Computed values

Compound; Symmetry; Theory; Result; experiment
NaCaBe2As4; P4mm; r2SCAN+rVV10; "transparency bandwidth above the lowest plasmon energy 0.00 eV; bandwidth of hyperbolic dispersion 1.14 eV; C* 35; lightness index L* 79; a* -5; b* color value (+ yellow, − blue) 34"; -
BaAlGe; P-6m2; r2SCAN; "flat-surface absorptance averaged over the solar spectrum 60 %; LSPR quality factor −ε′/ε″ (λ = 633 nm) 0.00; R(633 nm) 40 %; daylight transmittance at a film thickness of 10 nm 32 %; polarization contrast in reflectance at 633 nm 16 points"; -
CaSnO3; Imma; HSE06; calculated band gap 3.97 eV; CaSnO3 (Pnma): optical gap 4.44 eV (at an unstated temperature)
CaSiB5; P4mm; r2SCAN, from the optical spectrum; ω_p,intra 4.87 eV; -
SnIF; P3m1; r2SCAN, static, by perturbation theory; "powder-averaged static SHG coefficient 31.93 pm/V; largest static nonlinear optical coefficient d for parallel polarisations 63.12 pm/V"; -
Ba3ZrO5; Immm; r2SCAN; total magnetic moment per atom 0.00 μ_B/atom; -
AcGaO3; Pm-3m; HSE06; calculated minimum direct band gap 5.04 eV; -
Sb2OSeS; C2/m; r2SCAN+D4; formation enthalpy -0.68 eV per atom; -